Computed values

BEEF-vdW predicts that MoZrSe<sub>3</sub>Te [No. 156] has a bulk modulus of 19 GPa.
PET-OMAD-S (machine-learned potential) gives LaPtIn3 [I4mm] (+2% biaxial strain in the (001) plane) (remark: doubtful: it relaxed to a cell whose proportions differ from the given one's by over 8%) an energy relative to the unstrained cell of 5.623 meV/atom and a mean in-plane stress, positive in tension of 1.678 GPa.
LDA gives GaK<sub>4</sub>Br<sub>5</sub> [No. 79] (+1% biaxial strain in the (001) plane) an energy relative to the unstrained cell of 0.686 meV/atom and a mean in-plane stress, positive in tension of 0.532 GPa.
r²SCAN+D3(BJ)-ATM gives InScY<sub>2</sub>O [No. 123] a formation energy of -1.63 eV per atom.
HSE gives ordered CuAlSe<sub>0.5</sub>S<sub>1.5</sub> [No. 5] a volume of 19.4 Å³ per atom.
PET-OMat-S (machine-learned potential) gives Al<sub>3</sub>NiTi<sub>2</sub> [No. 156] (on the lattice of Ti2AgAl3) (remark: without LO-TO splitting) a highest zone-center phonon frequency of 250 cm⁻¹.
GGA-PBEsol gives NbW<sub>2</sub>Sb [No. 131] a bulk modulus of 237 GPa.
LDA predicts that Y<sub>4</sub>OS<sub>3</sub> [No. 65] has a formation energy of -2.44 eV per atom.
PBEsol+SOC predicts that ZrScRu2Co4C2 [I4/mmm] has a computed band gap of 0.00 eV.
r²SCAN+D4 gives ordered BeZn<sub>0.5</sub>Cd<sub>0.5</sub>Se<sub>2</sub> [No. 82] a mean electronic relative permittivity of 6.081, a long-wavelength refractive index (mean over directions) of 2.466 and a birefringence (extraordinary less ordinary index) of -0.065.
GGA-PBEsol gives Ca2Pt3Ag [R-3m] (remark: without LO-TO splitting) a highest zone-center phonon frequency of 240 cm⁻¹.
GGA-PBEsol predicts that In<sub>3</sub>As<sub>2</sub>Sb [No. 44] has a computed band gap of 0.00 eV.
optB88-vdW predicts that Pt<sub>3</sub>Pd<sub>3</sub>La<sub>4</sub>Sr<sub>2</sub> [No. 139] (remark: doubtful: it includes the strain energy of another functional's geometry) has a formation energy of -0.99 eV per atom.
r²SCAN predicts that Hf<sub>3</sub>SSe<sub>3</sub>Te<sub>2</sub> [No. 156] (remark: doubtful: it includes the strain energy of another functional's geometry) has a formation energy of -1.40 eV per atom.
BEEF-vdW predicts that SnCdPb<sub>2</sub>Te<sub>4</sub> [No. 10] has a formation energy of -0.35 eV per atom.
r²SCAN gives AlGa<sub>5</sub>As<sub>6</sub> [No. 156] a density of 5.013 g/cm³, a mean distance to the nearest neighbour of 2.452 Å, a lattice constant a of 3.996 Å, a lattice constant c of 19.76 Å and a mean distance from the As site to its 4 nearest neighbours of 2.455 Å.
GGA-PBEsol predicts that LiNaTe [No. 129] has a bulk modulus of 25 GPa.
rev-vdW-DF2 predicts that SnSTe [No. 12] (-1.6% biaxial strain in the (100) plane) has a density of states within about 0.2 eV of the Fermi level of 0.227 states/eV per atom, an energy relative to the unstrained cell of 3.842 meV/atom and a mean in-plane stress, positive in tension of -1.421 GPa.
GGA-PBEsol gives Cu4TiTe3S [Cm] a hole mass (harmonic mean over directions) of 0.604 m_e, a shear modulus (Hill average) of 31.33 GPa, a Young's modulus (Hill average) of 81.50 GPa, a highest zone-centre vibration of the computed cell of 396.4 cm⁻¹, an energy of mixing from Cu4TiS4 and Cu4TiTe4 in the I-42m structure of 14.36 meV/atom and a Poisson's ratio (Hill average) of 0.300.
TPSS gives NiPdP [No. 189] (remark: doubtful: it includes the strain energy of another functional's geometry) a formation energy of -0.46 eV per atom.
HSE gives Bi<sub>4</sub>O<sub>7</sub> [No. 2] (+3% biaxial strain in the (100) plane) a computed band gap of 2.29 eV. As measured, unstrained Bi4O7 (P-1) has a band gap of 1.89 eV (optical gap quoted from earlier work).
GGA-PBEsol gives Sn<sub>2</sub>CdPb<sub>2</sub>S<sub>5</sub> [No. 166] (-0.75% biaxial strain in the (0001) plane) (remark: without LO-TO splitting) a highest zone-center phonon frequency of 240 cm⁻¹.
r²SCAN predicts that TaGa<sub>2</sub>AsO<sub>8</sub> [No. 65] has a hole mass (harmonic mean over directions) of 1.724 m_e.
HSE predicts that rhombohedral lanthanum gallium oxide (-1% uniaxial strain along [0001]) has a computed smallest direct gap of 5.576 eV. As measured, unstrained LaGaO3 (Pnma) has a band gap of 4.4 eV.